r²SCAN predicts that MoPdPt (Imm2) has a net magnetization of 0.00 Bohr magnetons per atom.

r²SCAN gives CaPd2B2C (I4/mmm) a ΔE_f of -0.46 eV per atom.

DD-RSH-CAM with spin-orbit coupling predicts that Sb2O3 (Pccn) has an offset of the lowest direct gap above the band gap calculated with DD-RSH-CAM of 0.00 eV.

r²SCAN gives Sc2SnN (P63/mmc) a ΔE_f of -1.41 eV per atom.

r²SCAN predicts that Li3Tl (Fm-3m) has an average volume per atom of 18.4 Å³/atom. As measured, Li3Tl (Fm-3m) has a volume of 18.55 Å³/atom (diffraction).

r2SCAN+rVV10 gives Cs3CdCl5 (I4/mcm) a ΔE_f of -2.05 eV per atom.

r²SCAN predicts that Si12O23 (P21) has a computed band gap of 5.02 eV.

G0W0@r2SCAN predicts that Cs2Zr3O7 (P-421m) (gap: G0W0) has a computed minimum direct G0W0 band gap without excitonic effects of 6.10 eV.

PBEsol with the coupling to phonons, with spin-orbit coupling gives B2 MgTl (Pm-3m) a Sommerfeld constant γ calculated with spin-orbit interaction of 3.08 mJ/(mol K²).

r²SCAN predicts that Zr3NbN4 (Pm-3m) has a ΔE_f of -1.71 eV per atom.

phonons alone in PBEsol, at 300 K gives BaCu2GeAs (I4mm) an electron mean free path at 300 K of 6.2 nm.

r²SCAN predicts that Li4PdH4 (I4/mmm) has a lowest principal value of ρ_e-ph at 300 K from the r2SCAN functional of 13.41 μΩ-cm, a resistivity ratio of the least conductive to the most conductive direction at the r2SCAN level of 456.36, an electrical resistivity due to phonon scattering at 77 K, calculated with Ziman's formula and the r2SCAN functional of 1.31 μΩ-cm, a relative temperature coefficient of the electron-phonon resistivity, d(ln ρ)/dT, at 300 K of 0.599 % per K, a Drude relaxation time at 300 K (r2SCAN) of 51.0 fs and a Drude plasma frequency calculated with r2SCAN of 2.18 eV.